{"compound": "Sc2YLaO6", "space_group": "#164", "method": "MACE-MPA-0 (machine-learned potential)", "C44 [GPa]": 78.71, "VRH Poisson's ratio": 0.310, "isotropic aggregate V_P [km s⁻¹]": 6.884, "polycrystalline transverse sound velocity [km s⁻¹]": 3.614, "Θ_D (elastic) [K]": 493.1}
{"compound": "YLuCl6", "system": "sheet, +3% biaxial strain in its plane", "method": "r2SCAN meta-GGA", "ΔE vs. the undeformed cell [meV atom⁻¹]": 7.764, "mean in-plane 2D stress (positive = tensile) [N/m]": 0.793}
{"compound": "Al3Zr10Sb3", "space_group": "#189", "system": "biaxially strained by -2.4% in the (0001) plane", "method": "SevenNet-l3i5 (machine-learned potential)", "ΔE vs. the undeformed cell [meV atom⁻¹]": 14.61, "average in-plane stress (tensile positive) [GPa]": -4.789}
{"compound": "Lu", "space_group": "P63/mmc", "experiment": "volume = 29.69 Å³/atom (diffraction)", "method": "MACE-MPA-0 (machine-learned potential)", "average volume per atom [Å^3/atom]": 29.1}
{"compound": "NbTaK2O6", "space_group": "#99", "system": "under biaxial strain of +2% in the (001) plane, other dimensions fixed", "method": "vdW-DF-C09", "calculated minimum vertical band gap [eV]": 1.849}
{"compound": "GeSi2N4", "space_group": "P21/m", "system": "+1.5% biaxial strain in the (001) plane", "method": "PET-OMat-S (machine-learned potential)", "average volume per atom [Å^3/atom]": 11.5}
{"compound": "Pb2CdTe3", "space_group": "P-3m1", "method": "DFT (PBE)", "unit-cell parameter a [Å]": 4.546, "c-axis length [Å]": 11.09, "density ρ [g cm⁻³]": 7.609, "average distance from each atom to its closest neighbor [Å]": 3.177}
{"compound": "BaCuGaP2", "space_group": "I-4m2", "system": "+2.25% shear strain between [100] and [001]", "method": "DFT (PBE)", "remark": "doubtful", "electronic DOS in a window of about ±0.2 eV centered on the Fermi energy [states/eV per atom]": 0.092}
{"compound": "AlGa3PAs3", "space_group": "#8", "system": "biaxially strained by +2.4% in the (010) plane", "method": "GW (G0W0 from PBE)", "calculated minimum vertical band gap [eV]": 1.383}
{"compound": "ZnCdSi2S6", "space_group": "#146", "method": "DFT (PBEsol)", "hole eff. mass (directional harmonic avg.) [mₑ]": 0.638}
{"compound": "WMoGe2Si2", "space_group": "P4mm", "method": "r2SCAN meta-GGA", "average volume per atom [Å^3/atom]": 14.2}
{"compound": "HgCdSeTe", "space_group": "#25", "system": "shear strain of +1.8% between the [001] and [010] directions", "method": "r2SCAN meta-GGA", "average distance from each atom to its closest neighbor [Å]": 2.722, "distance from cadmium to the closest atom in its first coordination shell [Å]": 2.681, "maximum distance from Cd to its first-shell neighbors [Å]": 2.821}